Compound & Space group & System & Method & Remark & Result & expt. \\
\hline
hafnium titanium carbide Hf2TiC3 & P-3m1 & neutral Ti vacancy, pure-element reservoirs, 24-atom supercell & SevenNet-0 (machine-learned potential) & - & formation energy 7.79 eV & - \\
PdNiB & Pmn21 & - & PBE & - & mean density of states in a window of roughly ±0.2 eV centred on EF 0.339 states/eV per atom & - \\
(110) CaHF surface & F-43m & t_film = 7.6 Å & PBEsol & - & slab thickness between the outermost nuclei 5.877 angstrom; shortest interatomic distance d_min 2.216 angstrom & - \\
Mn2FeSn intermetallic & Ama2 & (100) surface, t_film = 4.2 Å & LDA & - & work function 4.77 eV & - \\
SnBiSbTe4 & R3m & neutral Sn antisite on the Bi site, 28 atoms/cell & rev-vdW-DF2 & - & average outward movement of the atoms coordinating the defect site -0.005 angstrom; greatest distance moved by any host atom 0.119 angstrom & - \\
Bi4Sb4S6Te3Se3 & Pm & - & GLLB-SC & - & harmonic mean of the directional hole effective masses 0.617 m0 & - \\
(001) rutile VO2 surface & P4_2/mnm & t_film = 7.1 Å & PBE & - & work function 4.82 eV & VO2 (P21/c): work function 4.81 eV \\
HfPtS4 & P2/m & sheet, 1 layer & PET-MAD-S 1.6+D3(BJ) (machine-learned potential) & - & E_f -1.03 eV/atom & - \\
MgZn2S2Se & P3m1 & - & PBE0@PBE & - & calculated direct gap Eg,dir 3.637 eV & - \\
aluminum arsenide AlAs & - & (110) film, ≈14 Å thick, As → Sb substitution at the outermost As sites & HSE06 & - & calculated direct gap Eg,dir 1.651 eV & - \\
Sn3C2Ge & P3m1 & neutral Cu interstitial, 24-atom cell & SCAN & - & mean density of states in a window of roughly ±0.4 eV centred on EF 0.209 states/eV per atom & - \\
In2Ga2AlP5 & Cm & neutral P vacancy (site 4 of 5), 30-atom cell, from the pure elements & PBEsol & - & formation energy 2.10 eV & - \\
1T-HfSe2 & - & sheet, 2-layer-thick film & LDA & - & ionization potential 5.55 eV & - \\
InAl5N6 & Cm & O substituting for N (site 1 of 6), 1 in 18 & r2SCAN & - & unit cell dimension a 11.72 angstrom; cell length b 3.168 angstrom; c 7.551 angstrom; doped-site bond distance d_avg, averaged over the 4 nearest neighbours 2.025 angstrom; change in average atomic volume 1.017 % & - \\
GeBi3SbSe7 & P3m1 & neutral Ge antisite on the Se site (site 7 of 7), pure-element reservoirs, 36-atom supercell & r²SCAN+rVV10 & - & formation energy 2.42 eV & - \\
Y2TaNbO8 & C2 & P substituting for O (site 1 of 4), 1 in 16 & r2SCAN & - & unit cell dimension a 7.202 angstrom; cell length b 11.21 angstrom; c 5.152 angstrom; average distance from the dopant site to its nearest neighbor 2.417 angstrom; change in average atomic volume 7.074 % & - \\
ordered Cd0.75Hg0.25Se0.25S0.75 & Pm & - & r2SCAN & doubtful: it includes the strain energy of another functional's geometry & energy of mixing ΔE_mix (reference states: Cd3HgSe4 and Cd3HgS4, both in space group Pm) 8.788 meV atom⁻¹ & - \\
(100) SrAgSeF surface & P4/nmm & t_film = 6.3 Å & PBE & - & calculated direct gap Eg,dir 0.568 eV & - \\
ordered In0.375Ga0.625N & P3m1 & - & r2SCAN & - & unit cell dimension a 3.318 angstrom; c 21.77 angstrom & - \\
(11-20) rhombohedral perovskite LaAlO3 surface & - & t_film = 10.7 Å & PBE+D3(BJ) & - & calculated band-gap energy 3.82 eV & bulk LaAlO3 (R-3c): band gap 5.6 eV (single crystal, optical measurement) \\
PbTe & Fm-3m & (110) surface, 13.5 Å film & PBE & - & ionization potential 4.62 eV & PbTe (Fm-3m): ionisation energy 5 eV (photoemission threshold) \\
yttrium scandium nitride YSc2N3 & Immm & (001) surface, t_film = 4.9 Å & PBEsol & - & work function 3.52 eV & - \\
InGa3N4 & P3m1 & neutral N vacancy (site 1 of 4), 32-atom cell & PBEsol & - & average outward movement of the atoms coordinating the defect site -0.076 angstrom; greatest distance moved by any host atom 0.152 angstrom & - \\
Ni3In2Bi2 intermetallic & C2/m & (001) surface, t_film = 5.1 Å & LDA & - & γ_surf 0.92 J m-2 & - \\